Q: What does B3LYP give for Cd4HgZnS6 in P3m1 (with the lattice vectors of Cd4HgZnSe6)?
A: The theoretical bandgap is 1.71 eV.

Measurements on Co2B (I4/mcm) find a band gap of 0 eV (a metal, no gap).
Task: estimate the HSE06 result for Co2B in P63/mmc.
Answer: theoretical bandgap 0.00 eV

Q: What does HSE06 give for FeCo4Pt in F-43m?
A: The heat of formation is -0.22 eV/atom.

Q: What does MACE-MPA-0 (machine-learned potential) give for Co3Pt2Cu2 in C2/m?
A: The heat of formation is -0.01 eV/atom.

Q: What does MACE-MPA-0 (machine-learned potential) give for ZrNb3CrN5 in R3m (remark: without LO-TO splitting)?
A: The highest Γ-point phonon frequency is 496 cm⁻¹.

When unstrained SiO2 (P42/mnm) is measured, the optical gap is 8.75 eV (single crystal, 290 K, optical absorption threshold).
Task: estimate the GLLB-SC result for high tridymite (SiO2) (+3.6% shear deformation between [1-100] and [0001]).
Answer: theoretical min. direct gap 10.15 eV

Task: estimate the r2SCAN+SOC result for CuCo in Pmma.
Answer: D(E) averaged from about 0.2 eV below to about 0.2 eV above EF 0.612 states/eV per atom, highest spin magnetic moment among all atomic sites 1.893 μ_B and magnitude of the largest atomic orbital magnetic moment 0.072 μ_B

Task: estimate the SG4 result for Ca3SnF2 in Cmcm (under 2 GPa pressure).
Answer: theoretical min. direct gap 1.035 eV

Q: What does SCAN give for Sc2HfNiCu2Al3 in Amm2 ((001) in-plane biaxial strain of +3.6%)?
A: The D(E) averaged from about 0.2 eV below to about 0.2 eV above EF is 0.641 states/eV per atom.

Q: What does EAM (force field) give for Ag3Ni3Al in R3m?
A: The modulus of rigidity (Hill average) is 37.01 GPa, the E_Hill is 100.3 GPa, the elastic stiffness constant C11 is 178.9 GPa, the elastic stiffness constant C12 is 90.21 GPa, the elastic stiffness constant C13 is 79.85 GPa and the elastic stiffness constant C33 is 181.6 GPa.

Q: What does HSE06 give for Ti3Ru3IrPt2Sn3 in Imm2 (+1.5% strain applied along the [100] axis) (remark: doubtful: the average over energy may be far from the value at the Fermi level itself, and can even change the other way)?
A: The D(E) averaged from about 0.4 eV below to about 0.4 eV above EF is 0.226 states/eV per atom.

Task: estimate the PBEsol result for Rh3Au in Cmmm (with the lattice vectors of Pt3Au).
Answer: D(E) averaged from about 0.2 eV below to about 0.2 eV above EF 1.875 states/eV per atom and average Fermi velocity 2.855 10⁵ m/s

Q: What does r2SCANh give for Cd2Hg3ZnS6 in Cm (at 4 GPa)?
A: The theoretical min. direct gap is 1.317 eV.

Q: What does r2SCAN+D3(BJ) give for MgGe2ZnO4 in Pmm2?
A: The theoretical bandgap is 0.31 eV.

Task: estimate the r²SCAN result for Ag2CdSiS3Te in Cm.
Answer: heat of formation -0.46 eV/atom

Q: What does PBEsol+DMFT give for GdCu2O4 in I41/a?
A: The maximum long-time d-shell magnetic moment in the paramagnetic phase is 0.318 μ_B, the largest instantaneous d-shell moment m_inst is 0.863 μ_B and the quasiparticle mass enhancement 1/Z is 2.090.